First-principles data

RbPSeS2 (Immm, No. 71), at 300 kelvin
functional: r2SCAN+rVV10
lattice thermal conductivity along the a axis within a single 100 nm grain: 1.0 W/(m K)
lattice thermal conductivity along the b axis within a single 100 nm grain: 0.32 W/(m K)
c-axis κ_ph within one 100 nm crystallite: 0.50 W/(m K)

CsSCN (Pnma, No. 62), electrons in the conduction band
functional: r2SCAN+SOC
peak relaxation-time-normalized power factor at 300 K: 16 ×10¹⁰ W/(m K² s)
peak relaxation-time-normalized power factor at 600 K: 31 ×10¹⁰ W/(m K² s)
peak relaxation-time-normalized power factor at 900 K: 42 ×10¹⁰ W/(m K² s)

ZnFeO(PO4) (Cc)
functional: r2SCAN+U and HSE06
stiffness coefficient c11: 156 GPa
stiffness coefficient c12: 88.6 GPa
stiffness coefficient c13: 81.7 GPa
stiffness coefficient c22: 319 GPa
stiffness coefficient c23: 122 GPa
stiffness coefficient c33: 169 GPa

NbBr4 (C2/m)
functional: HSE06+SOC
ratio of electrical conductivity to relaxation time at 900 K without doping: 0.00019 ×10¹⁸ per Ω m s

Ba2EuNbO6 (C2/c, No. 15), at 300 kelvin
functional: DFT (r2SCAN)
third-order force as a percentage of the second-order force for classical thermal displacements: 16
percent 4-phonon contribution to τ⁻¹ of heat-carrying phonons: 19
Wigner coherence term as a percentage of total κ_L: 35

EuSnF7 (P21, No. 4)
functional: DFT (r2SCAN)
remark: without LO-TO splitting
highest-frequency Γ mode without LO–TO splitting: 629 cm⁻¹

LiY(BH4)4 (P-42m, No. 111)
functional: DFT (r2SCAN)
remark: signs depend on the cell's orientation
d14 coefficient for second-harmonic generation: 1.34 pm/V

Cu3Sn (P63/mmc, No. 194)
functional: DFT (r2SCAN)
average linear coefficient of thermal expansion (CTE) at 100 K: 14.9 ×10⁻⁶ K⁻¹
average linear coefficient of thermal expansion (CTE) at 200 K: 18.3 ×10⁻⁶ K⁻¹
average linear coefficient of thermal expansion (CTE) at 300 K: 19.2 ×10⁻⁶ K⁻¹
average linear coefficient of thermal expansion (CTE) at 400 K: 19.5 ×10⁻⁶ K⁻¹
average linear coefficient of thermal expansion (CTE) at 500 K: 19.6 ×10⁻⁶ K⁻¹
average linear coefficient of thermal expansion (CTE) at 700 K: 19.8 ×10⁻⁶ K⁻¹
lab value: Cu3Sn (Cmcm): linear thermal expansion coefficient 19 10⁻⁶/K (polycrystal, 293 K, push-rod dilatometry)

PdSn (Pnma), Pd 3d core level, reference: palladium, in space group 225
functional: DFT (r2SCAN)
E_B referred to the Fermi level: 336.77 eV
shift in binding energy: 1.69 eV
initial-state core-level shift: 0.98 eV
BE shift due to core-hole screening: 0.71 eV

Mg2Al2Se3S2 (P-3m1, No. 164), at 600 kelvin
functional: r2SCAN+rVV10
Λ_median of heat-carrying phonons: 17 nm
median heat-carrier speed: 2.6 km s⁻¹
median phonon scattering time for heat-carrying modes: 6.6 ps

BaY2Si2O7F2 (P-1, No. 2)
functional: DFT (r2SCAN)
Ba RMS displacement per axis at 0 K: 0.037 angstrom
Y RMS displacement per axis at 0 K: 0.035 angstrom
Si RMS displacement per axis at 0 K: 0.040 angstrom
O RMS displacement per axis at 0 K: 0.056 angstrom
F RMS displacement per axis at 0 K: 0.065 angstrom

CeHf3O8 (P1, No. 1), holes
functional: r2SCAN+SOC
S at carrier concentration 1e+18 cm⁻³ and T = 600 K: 768 uV/K
S at carrier concentration 1e+19 cm⁻³ and T = 600 K: 570 uV/K
S at carrier concentration 1e+20 cm⁻³ and T = 600 K: 373 uV/K
S at carrier concentration 1e+21 cm⁻³ and T = 600 K: 191 uV/K